Calculated properties

NaCu2Ga8 (I4/mmm) | DFT-r2SCAN | spin polarisation of the current, negative for the minority spin: 0.00 % | lowest plasma frequency of any direction: 3.90 eV | highest plasma frequency of any direction: 6.91 eV | resistivity times mean free path: 13.8 10⁻¹⁶ Ω m² | resistivity times mean free path, along the best axis: 10.8 10⁻¹⁶ Ω m² | resistivity times mean free path, along the worst axis: 29.8 10⁻¹⁶ Ω m²
hexagonal Sr2PtCuSb2 (#187) | r²SCAN+rVV10 | formation energy: -0.94 eV per atom
(01-12)-oriented trigonal Sc2MoC2Se surface (#164) | DFT-r2SCAN | work function: 3.78 eV
(11-22)-oriented hexagonal W5ReC6 surface (#189) | DFT-r2SCAN | surface energy: 4.03 J/m²
triclinic MnZnP7 (#1) | DFT-r2SCAN | computed band gap: 0.91 eV
cubic CuCdAl3Sb4 (#215) | r²SCAN+rVV10 | density: 5.01 g/cm³ | energy above competing phases: 129 meV/atom | cohesive energy: 3.16 eV/atom | states at Fermi level: 0.08 per eV per atom
Zn6Sn5Sb12 (I-43m) | DFT-r2SCAN | volume: 35.0 Å³ per atom
triclinic FeMoO3 (#2) | r²SCAN+U | density: 5.85 g/cm³ | energy above competing phases: 71 meV/atom
ScVB4 (P6/mmm), spin-orbit: if heavy | DFT-r2SCAN | phonon-limited resistivity at 300 K along the best direction in r2SCAN, with any correction for spin-orbit coupling: 8.88 μΩ cm | ratio of the highest to the lowest resistivity by direction in r2SCAN, with any correction for spin-orbit coupling: 2.15 | phonon-limited resistivity at 77 K by Ziman's formula in r2SCAN, with any correction for spin-orbit coupling: 0.35 μΩ cm | rise of the phonon-limited resistivity with temperature at 300 K: 0.546 % per K | Drude lifetime of the electrons at 300 K in r2SCAN, with any correction for spin-orbit coupling: 29.6 fs | plasma energy in r2SCAN, with any correction for spin-orbit coupling: 3.91 eV
orthorhombic ReIrB2 (#44) | DFT-r2SCAN | shear modulus: 193 GPa | Young's modulus: 490 GPa
orthorhombic indium antimonate (#65) | r²SCAN+rVV10 | bulk modulus: 192 GPa
Zr2Ni2InBi (I-42d), temperature: 900, bands: hse06 | Boltzmann transport with scattering in proportion to the density of states (r²SCAN's bands fitted to HSE06's, with spin-orbit coupling) | Seebeck coefficient without doping at 900 K, with scattering in proportion to the density of states: -275 μV/K
orthorhombic Cs2NiAs2 (#63) | DFT-r2SCAN | computed least direct gap: 0.79 eV
tetragonal OsBeSi (#107), temperature: 300 | r²SCAN+rVV10 | lattice thermal conductivity along c at 300 K by the Boltzmann equation in r2SCAN: 30.85 W/(m K)
tetragonal Tl4SrTe3 (#140), temperature: 600, bands: hse06, carriers: holes, doping: 19 | r²SCAN's bands fitted to HSE06's (with spin-orbit coupling) | band gap of the bands used, in HSE06 with spin-orbit coupling: 0.47 eV
monoclinic Sc2Sn3Te6 (#12) | DFT-HSE06 | computed least direct gap: 0.83 eV
Bi2MoO6 (Pca21) | r²SCANh | volume: 13.9 Å³ per atom [measured: volume = 13.62 Å³/atom (diffraction)]
Sn5PoTe4 (I4/m), (310) surface | r²SCAN+rVV10 | surface energy: 0.30 J/m²
rhombohedral Li2PdAg2 (#166) | DFT-r2SCAN | density: 7.24 g/cm³ | energy above competing phases: 30 meV/atom | cohesive energy: 2.81 eV/atom | states at Fermi level: 0.27 per eV per atom
(110)-oriented cubic YMnFe4 surface (#216) | DFT-r2SCAN | work function: 3.58 eV
cubic LuSc6Se8 (#225) | DFT-r2SCAN | volume: 21.7 Å³ per atom
orthorhombic mercury sulfide (#62) | DFT-HSE06 | computed least direct gap: 3.02 eV [measured: HgS (α (cinnabar, hexagonal), P3121): band gap = 2.0 eV]
YCuGaSi (Cmcm) | DFT-r2SCAN | resistivity times mean free path: 19.2 10⁻¹⁶ Ω m² | resistivity times mean free path, along the best axis: 16.1 10⁻¹⁶ Ω m² | resistivity times mean free path, along the worst axis: 26.1 10⁻¹⁶ Ω m² | spin polarisation of the current, negative for the minority spin: 0.00 %
rhombohedral copper(I) borate (#167) | r²SCAN+U | formation energy: -1.28 eV per atom